Computed values

KAgFe2S4 [Pc] by r2SCAN → volume 23.2 Å³ per atom
ZrTiCr2Mn2 [Imm2, orthorhombic] by r2SCAN → volume 15.4 Å³ per atom
La3CuSiS7 [P6_3, hexagonal] by rev-vdW-DF2 → volume 22.2 Å³ per atom
ZrAuAl [F-43m, cubic] by r2SCAN → volume 20.8 Å³ per atom
LiZnP [P63/mmc] by r2SCAN → volume 16.6 Å³ per atom; vs lab value: LiZnP (F-43m): volume = 16.08 Å³/atom (diffraction)
LaFeGeH [P4/nmm, tetragonal] by PBEsol → volume 15.9 Å³ per atom
CrVF7 [C222_1, orthorhombic] by r²SCAN+U+rVV10 → volume 11.2 Å³ per atom
YSbO4 [P2/c] by r2SCAN → volume 12.6 Å³ per atom
V2SiSe5 [R-3m] by r²SCAN+rVV10 → volume 20.8 Å³ per atom
Ba3La2Sb4 [C2221] by r2SCAN → volume 38.3 Å³ per atom
FePdSbO5 [P2_1/c, monoclinic] by r²SCAN+U+rVV10 → volume 12.1 Å³ per atom
TiWN3 [Cm, monoclinic] by r2SCAN → volume 9.9 Å³ per atom
In2MoO5 [P2_1/c, monoclinic] by r2SCAN → volume 12.0 Å³ per atom
La2Zn2S5 [Pbam, orthorhombic], without spin polarization by r²SCAN+rVV10 → volume 21.5 Å³ per atom
Sr9La6Al6Tc4O35 [Immm] by r2SCAN → volume 12.5 Å³ per atom
ScNi2Al2Si [P6/mmm, hexagonal] by r2SCAN → volume 14.2 Å³ per atom
PtAu2MoO6 [P2_1/m, monoclinic] by r2SCAN → volume 16.2 Å³ per atom
Mn2Rh2Al [I4/mmm] by r2SCAN → volume 13.8 Å³ per atom
CoSc2VN4 [Cmcm] by r2SCAN → volume 10.2 Å³ per atom
In2SiO3 [C2/m] by r2SCAN → volume 20.2 Å³ per atom
Sr2Zn2SiN4 [P2_1/c, monoclinic] by r2SCAN → volume 14.0 Å³ per atom
TbInSiO5 [C2/c, monoclinic] by r²SCAN+rVV10 → volume 12.8 Å³ per atom
Co3O2(TeO3) [P-1, triclinic] by r²SCAN+U+rVV10 → volume 11.6 Å³ per atom
Zn2CoMnO4 [P3m1, trigonal] by r²SCAN+U → volume 12.2 Å³ per atom
Pb2ZrO5 [P2_1, monoclinic] by r²SCAN+rVV10 → volume 14.2 Å³ per atom
Na3AlAs2 [Ibam, orthorhombic] by SCAN → volume 23.9 Å³ per atom
NiAuTe [Cm, monoclinic] by r²SCAN+rVV10 → volume 18.6 Å³ per atom
CoGaNbS4 [Pm, monoclinic] by r²SCAN+rVV10 → volume 19.1 Å³ per atom
NiSO3·5H2O [P1, triclinic] by r²SCAN+rVV10 → volume 7.9 Å³ per atom
Sr3WCr2MnCu2 [P-3m1, trigonal] by r2SCAN → volume 26.0 Å³ per atom
Ti3ZnN [Cmcm, orthorhombic] by r2SCAN → volume 13.5 Å³ per atom
HfAlC [P-1, triclinic] by r2SCAN → volume 13.7 Å³ per atom